Benchmark for C6N16 (P63/m)

Volume
- calculated, DFT (r2SCAN): 12.95 Å³/atom
- calculated, r2SCAN+rVV10: 11.96 Å³/atom
- lab: 12.27 Å³/atom (190 K, diffraction)